DFT results

Compound  Space group  Case  Functional  Remark  Result  expt.
tetragonal distrontium stannate  I4/mmm  on the lattice of Sr2TiO4  PET-OMAD-S (machine-learned potential)  -  lowest ω<sub>opt</sub>(Γ) (< 0 if imaginary) 117.7 cm^-1  -
tetragonal lithium aluminium oxide  P4<sub>1</sub>2<sub>1</sub>2  +0.5% biaxial strain in the (001) plane  GGA-PBEsol  -  hole eff. mass (directional harmonic avg.) 2.551 mₑ; strain energy per atom 0.146 meV/atom; direction-averaged in-plane stress σ<sub>ip</sub> (positive for tension) 0.755 GPa  -
trigonal InGaAlSb<sub>3</sub>  P3m1  +1.5% biaxial strain in the (0001) plane  GGA-PBEsol  -  calculated band gap 0.0 eV  -
tetragonal HfVN<sub>2</sub>  P4/mmm  -3.6% uniaxial strain along [100]  GGA-PBE  not the ground state  magnetic moment 0.4 μB/atom  -
orthorhombic Pb<sub>2</sub>GeSn  Pmm2  -  GGA-PBEsol  doubtful  unit-cell edge length c 13.35 Å  -
tetragonal Cu<sub>2</sub>Fe<sub>2</sub>AsSb  P4mm  -  GGA-PBE  -  near-Fermi-level density of states (DOS, window half-width ≈ 0.2 eV) 0.473 states/eV per atom; spin polarisation of the electronic states near the Fermi level -0.37 %; maximum spin magnetic moment on a single atom 2.346 Bohr magnetons  -
tetragonal Na<sub>5</sub>Cl<sub>4</sub>Br  I4/mmm  -  GGA-PBE  -  heat of formation -1.9 eV per atom  -
ceria (ceric oxide)  -  -  r2SCAN+rVV10  -  cell volume per atom 13 A^3/atom  volume 13.19 Å³/atom (295 K, diffraction)
tetragonal SrAl<sub>2</sub>ZrO<sub>6</sub>  I-42m  on the lattice of BaAl2ZrO6  rSCAN  -  hole eff. mass (directional harmonic avg.) 1.056 mₑ  -
monoclinic CaMgCl<sub>4</sub>  C2/m  +2% uniaxial strain along [010]  r2SCAN+D4  -  calculated minimum direct band gap 5.711 eV  -
hexagonal Mo<sub>3</sub>C<sub>2</sub>  P6<sub>3</sub>/mmc  -  PET-MAD-S 1.6 (machine-learned potential)  -  heat of formation 0.1 eV per atom  Mo3C2 (phase not stated): formation enthalpy -64 kJ/mol
rhombohedral Pb<sub>3</sub>AsPO<sub>8</sub>  R3m  at 4 GPa  LDA  -  cell length a 5.407 Å; unit-cell edge length c 19.87 Å; theoretical density 8.473 g/cm3; mean nearest-neighbour distance 1.800 Å; shortest bond length from O to its first coordination sphere 1.538 Å; distance from oxygen to the furthest atom in its first coordination sphere 1.697 Å  -
tetragonal Ag<sub>2</sub>CuAl<sub>9</sub>  P4/mmm  -  EAM (force field)  without LO-TO splitting  highest Γ-point phonon frequency 283 cm^-1  -
hexagonal IrCuGa<sub>6</sub>  P-6m2  -  GGA-PBEsol  -  cell length a 4.348 Å; unit-cell edge length c 7.818 Å; theoretical density 8.745 g/cm3; mean nearest-neighbour distance 2.532 Å  -
SnZrNb2S8  P3m1  -  PBE+D3(BJ)  -  cell length a 3.494 Å; unit-cell edge length c 22.95 Å; theoretical density 4.463 g/cm3; mean nearest-neighbour distance 2.517 Å; shortest bond length from Zr to its first coordination sphere 2.529 Å; distance from zirconium to the furthest atom in its first coordination sphere 2.531 Å  -
tantalum(IV) telluride  -  ultrathin sheet, +1.5% biaxial strain in its plane  LDA  -  electron work function 5.2 eV  -